{"formula": "tetragonal Cu4Zn", "sg": "I4/m", "case": "(110)-oriented surface, 12.3 Å thick film", "xc": "revPBE", "theoretical energy band gap [eV]": 0.00}
{"formula": "monoclinic Al5P3Sb2", "sg": "C2", "xc": "WC", "direction-averaged hole mass mh (harmonic mean) [m₀]": 0.321}
{"formula": "rutile SnO2", "sg": "P42/mnm", "case": "(001) surface, 4.8 Å film", "xc": "PBEsol", "average nearest-neighbor distance [Å]": 1.973, "distance between the top and bottom atomic planes of the slab [Å]": 3.405, "minimum interatomic distance [Å]": 1.959}
{"formula": "monoclinic SnPb3Se2Te2", "sg": "C2/m", "case": "(100)-oriented surface, 14.4 Å thick film", "xc": "PET-OMat-S (machine-learned potential)", "surface formation energy [J/m^2]": 0.24}
{"formula": "orthorhombic Ti2TaRu3", "sg": "Cmmm", "xc": "PBEsol", "ΔHf [eV per atom]": -0.60}
{"formula": "Zr2CSi", "sg": "Pmc21", "case": "neutral C-on-Si antisite, 32-atom cell, from the pure elements", "xc": "r2SCAN", "ΔEf [eV]": 0.62}
{"formula": "monoclinic Ge5Si", "sg": "Cm", "case": "neutral germanium antisite on the silicon site, +1.5% biaxial strain in the (11-20) plane (cubic {110}), 24-atom supercell, Ge-rich conditions", "xc": "revTPSS", "remark": "doubtful: it includes the strain energy of another functional's geometry", "ΔEf [eV]": 0.08}
{"formula": "w-BN", "sg": "P6_3mc", "case": "(11-20)-oriented surface, 3.8 Å thick film", "xc": "HSE06@PBE", "ionization energy [eV]": 7.08}
{"formula": "spinel ZnIn2O4", "sg": "Fd-3m", "case": "neutral Zn-on-In antisite, 28-atom cell", "xc": "PBE+D3(BJ)", "theoretical largest gap near EF [eV]": 0.834, "theoretical ε(lowest unoccupied) − ε(highest occupied) [eV]": 0.000}
{"formula": "orthorhombic Ge3Si", "sg": "Imm2", "case": "(010)-oriented surface, H-terminated 19.6 Å slab", "xc": "r2SCAN", "ionization energy [eV]": 4.30}
{"formula": "AlB2-type TaB2", "case": "(11-20)-oriented surface, 9.3 Å thick film", "xc": "PBEsol", "workfunction [eV]": 4.82, "measured": "TaB2 (P6/mmm): work function = 4.06 eV (extrapolated to 0 K from linear high-temperature dependence)"}
{"formula": "triclinic YInSiGeO7", "sg": "P1", "xc": "PBEsol", "remark": "doubtful: it includes the strain energy of another functional's geometry", "ΔHf [eV per atom]": -2.46}
{"formula": "monoclinic In3Se2S", "sg": "Cm", "xc": "r2SCAN+D3(BJ)", "average interlayer distance d [Å]": 8.346}
{"formula": "epsilon-Lu2S3", "case": "(0001)-oriented surface, 6.0 Å thick film", "xc": "HSE06@PBE", "theoretical energy band gap [eV]": 2.80, "measured": "bulk Lu2S3 (corundum, R-3c): band gap = 3.18 eV"}
{"formula": "monoclinic LaYTa2O8", "sg": "P2", "xc": "PBE", "mean separation ⟨d⟩ between tantalum and its 6 closest neighbors [Å]": 2.037}
{"formula": "tetragonal BaIn4Si3", "sg": "P4/mmm", "case": "arsenic substituting for silicon (8-fold site), with 16.7% arsenic", "xc": "LDA (VWN)", "density of states within about 0.4 eV of the Fermi energy [states/eV per atom]": 0.456}
{"formula": "Ga2S3", "sg": "Imm2", "case": "(100) surface, 5.4 Å film", "xc": "LDA", "EA [eV]": 4.34}
{"formula": "rhombohedral MnS", "sg": "R-3m", "case": "bromine substituting for sulfur, 1 of 14 replaced", "xc": "PBEsol", "remark": "doubtful", "net spin magnetisation per cell [μB]": 0.002, "largest single-site spin moment (m_max) [μB]": 4.453}
{"formula": "trigonal K2PdC2", "sg": "P-3m1", "case": "neutral palladium vacancy, supercell of 30 atoms", "xc": "MS2", "theoretical largest gap near EF [eV]": 1.596, "theoretical ε(lowest unoccupied) − ε(highest occupied) [eV]": 1.596, "measured": "K2PdC2 (P-3m1): optical gap = 2.55 eV (at the absorption edge's inflection point, at an unstated temperature, by diffuse reflectance, on a powder)"}
{"formula": "trigonal GaAl3N3P", "sg": "P3m1", "xc": "PBE", "cell volume per atom [A^3/atom]": 12.8}
{"formula": "orthorhombic PdNiGe", "sg": "Pmn2_1", "case": "(100)-oriented surface, 7.8 Å thick film", "xc": "PBEsol", "average nearest-neighbor distance [Å]": 2.406, "distance between the top and bottom atomic planes of the slab [Å]": 6.291, "minimum interatomic distance [Å]": 2.335}
{"formula": "monoclinic Zr4Nb2C3N3", "sg": "Pm", "xc": "PBEsol", "mass density [g/cm³]": 7.425, "average nearest-neighbor distance [Å]": 2.250, "cell parameter a [Å]": 5.581, "cell length b [Å]": 3.215, "lattice parameter c [Å]": 7.837, "β (conventional cell) [°]": 90.02}
{"formula": "tetragonal LaRu2P2", "sg": "I4/mmm", "case": "(101)-oriented surface, 7.5 Å thick film", "xc": "r2SCAN", "remark": "doubtful: it includes the strain energy of another functional's geometry", "surface formation energy [J/m^2]": 1.56}
{"formula": "monoclinic Sb2AsNF", "sg": "C2/m", "xc": "PET-MAD-S 1.6 (machine-learned potential)", "cell volume per atom [A^3/atom]": 21.1}
{"formula": "ZrTiN", "sg": "Cmmm", "case": "(010) surface, 7.7 Å film", "xc": "PBE", "theoretical energy band gap [eV]": 0.00}
{"formula": "3R-CaSi2", "sg": "R-3m", "case": "(10-11) surface, 16.1 Å film", "xc": "WC", "workfunction [eV]": 3.86}
{"formula": "rhombohedral Ga13C2", "sg": "R-3m", "case": "(11-20)-oriented surface, 7.6 Å thick film", "xc": "PBEsol", "average nearest-neighbor distance [Å]": 2.188, "distance between the top and bottom atomic planes of the slab [Å]": 6.826, "minimum interatomic distance [Å]": 1.982}
{"formula": "CdCl2", "sg": "R-3m", "case": "sheet, 4 layers", "xc": "HSE06", "theoretical minimum direct energy gap [eV]": 4.835, "measured": "bulk CdCl2 (R-3m): band gap = 6.4 eV (single crystal, near-normal-incidence reflectance)"}
{"formula": "trigonal AgAlS2", "sg": "P3m1", "case": "(11-20)-oriented surface, 15.7 Å thick film", "xc": "PBE+D3", "remark": "doubtful: it includes the strain energy of another functional's geometry", "surface formation energy [J/m^2]": 0.59}
{"formula": "CrI3", "sg": "P3112", "case": "sheet, 2 layers", "xc": "LDA", "magnetization M [μ_B/atom]": 0.75}
{"formula": "InVC2", "sg": "P63mc", "case": "(10-10) surface, 14.8 Å film", "xc": "PBEsol", "surface formation energy [J/m^2]": 1.68}
{"formula": "tetragonal Li2ZnOSe", "sg": "P4/mmm", "case": "magnesium substituting for lithium, 1 of 16 replaced", "xc": "PBE", "cell parameter a [Å]": 3.978, "lattice parameter c [Å]": 4.150, "average nearest-neighbor distance at the 2-coordinate dopant site [Å]": 1.993, "change in average atomic volume [%]": 2.067}